Eu4H9 in I4/mmm by DFT-r2SCAN => bulk modulus K 49 GPa
LuYO3 in P6_3/mmc by DFT-r2SCAN => electron polaron level depth (E_CBM − ε_pol) 1.80 eV, EST (electron) 0.92 eV, depth of the small electron polaron state localised on lutetium 1.80 eV
α-Gd by r²SCAN+rVV10 => atomic volume 33.2 A^3/atom; vs experimental value: volume = 33.10 Å³/atom (diffraction)
ZrGeO4 in I4_1/a by DFT-HSE06 => calculated Eg (direct) 5.93 eV
Mg3CdSe4 in P-43m by r²SCAN+rVV10 => formation enthalpy -1.27 eV atom⁻¹
SrZn5 in Pnma by DFT-r2SCAN => formation enthalpy -0.26 eV atom⁻¹
Ag2HgGeTe4 in I-4 by a search for surface states (r²SCAN+rVV10) (remark: a learned potential puts a cut that couldn't be used 0.07 J/m² lower; a narrow gap among heavy atoms, without spin-orbit coupling) => calculated energy depth to which empty surface states extend into the bandgap 0.00 eV, calculated intrusion of filled surface bands into the bulk gap 0.00 eV, calculated energy range of the band gap covered by surface states 0.00 eV
Ni2SnSe3 in P-3m1 by DFT (LDA) => magnetization M 0.00 μB/atom
MgBe2Te3 in Cmc21 by r²SCAN+rVV10 => atomic volume 25.8 A^3/atom
Ba2GdO4 in I4/mmm by DFT-r2SCAN => magnetization M 0.86 μB/atom
cubic HgF2 by DFT-r2SCAN => atomic volume 14.2 A^3/atom; vs experimental value: volume = 14.17 Å³/atom (diffraction)
Ag2Nb4O11 in Cc by an optimally tuned hybrid (PBE-based, with a spin-orbit correction) => calculated optimally tuned hybrid-functional separation between the lowest direct gap and the fundamental gap 0.03 eV
Be8Si8Sb15Te in C2 by HSEsol => density 4.90 g cm⁻³, decomposition energy ΔEd (compound minus competing phases) 81 meV per atom
TlI7 in P-1 by DFT-HSE06 => calculated Eg (direct) 1.97 eV
Sc2(CN2)3 in R-3c, boron at an interstitial site (B_i) by DFT-r2SCAN => ΔV_rel(B_i) 9.7 Å3, change in total magnetic moment of the cell on adding one B atom 1 μ_B
K2WO4 in C2/m, (0 0 1)-oriented surface by band alignment in G0W0 (on r²SCAN's bands) (remark: about 2.0 eV less on a face of like energy) => E_vac − E_VBM at the G0W0 level 8.56 eV, electron affinity from one-shot GW 1.19 eV, E(O2/H2O) − E_VBM (G0W0, pH 7) 3.31 eV